{"formula": "cadmium metaphosphate", "sg": "P3̄1m", "xc": "GGA-PBEsol", "cell volume per atom [Å³ per atom]": 9.8, "expt.": "CdP2O6 (C2/c): volume = 13.41 Å³/atom (296 K, diffraction)"}
{"formula": "LiPt", "sg": "P-6m2", "xc": "GGA-PBEsol", "cell volume per atom [Å³ per atom]": 13.4, "expt.": "volume = 13.62 Å³/atom (diffraction)"}
{"formula": "AlB2-type TiB2", "sg": "P6/mmm", "case": "-1% biaxial strain in the (0001) plane", "xc": "r²SCAN", "D(E) averaged from about 0.2 eV below to about 0.2 eV above E_F [states/eV per atom]": 0.126, "Drude plasma energy ħω_p averaged over directions [eV]": 3.880, "bare in-plane plasma frequency ω_p,ab [eV]": 3.945, "free-carrier plasma energy in the c direction [eV]": 3.747, "mean ρ_0 × λ over crystal directions [10⁻¹⁶ Ω m²]": 22.04, "ab-plane ρ × λ [10⁻¹⁶ Ω m²]": 20.71}
{"formula": "rock-salt CaSe", "sg": "Fm-3m", "case": "-3% biaxial strain in the (001) plane", "xc": "TASK", "hole effective mass (harmonic mean over directions) [m_0]": 0.451}